Calculated properties

According to DFT-PBEsol, Lu2MoO6 (I-42m) has a calculated E_gap of 3.29 eV. At the DFT-HSE06 level, Ti₄W₅ (I4/mmm, tetragonal) (+3.6% strain applied along the [100] axis) shows a calculated E_gap of 0.00 eV. At the SCAN+rVV10 level, caesium silver bismuth chloride double perovskite (-1.5% (001) biaxial strain) shows a calculated E_gap of 1.99 eV. When unstrained Cs2AgBiCl6 (cubic double perovskite, Fm-3m) is measured, the band gap is 2.77 eV (powder, optical absorption). According to MS2, BaPb₃ (R-3m, rhombohedral) has a calculated E_gap of 0.00 eV. In experiments on it, the band gap is 0 eV (a metal, no gap). At the TM level, BeSb₂Si (Aem2, orthorhombic) (remark: doubtful: the gap is so narrow that the bands may be crossed or inverted) shows a calculated E_gap of 0.14 eV. According to DFT-r2SCAN, AgI₆Na (P-1, triclinic) has a calculated E_gap of 0.46 eV. At the DFT-PBEsol level, C₃Nb₄Si MAX phase shows a calculated E_gap of 0.00 eV. According to GW (G₀W₀@HSE06), Bi₂O₇Si₂ (C2/m, monoclinic) (-0.5% (001) biaxial strain) has a calculated E_gap of 4.24 eV. According to GAM, Cd3Hg5O8 (P1) (at 2 GPa) has a calculated E_gap of 0.72 eV. At the r2SCAN+D3(BJ) level, C6H5NO3 (P21/m) shows a calculated E_gap of 2.89 eV. At the DFT-HSE06 level, Hf₂NPd (Cmcm, orthorhombic) shows a calculated E_gap of 0.00 eV. At the DFT-HSE06 level, AlMnSb2O8 (Cmmm) (on the lattice of CrMnSb2O8) shows a calculated E_gap of 2.04 eV. According to r2SCAN-L, ordered Ta₀.₆Nb₀.₄C (Immm, orthorhombic) (+1.5% (010) biaxial strain) has a calculated E_gap of 0.00 eV. At the DFT-HSE06 level, WOBr2I2 (P1) shows a calculated E_gap of 0.88 eV. According to TASK, Sn2Si6C7Ge (R3m) has a calculated E_gap of 0.00 eV. At the rev-vdW-DF2 level, Pt₂Se₇TeTi₂ (P3m1, trigonal) shows a calculated E_gap of 0.00 eV.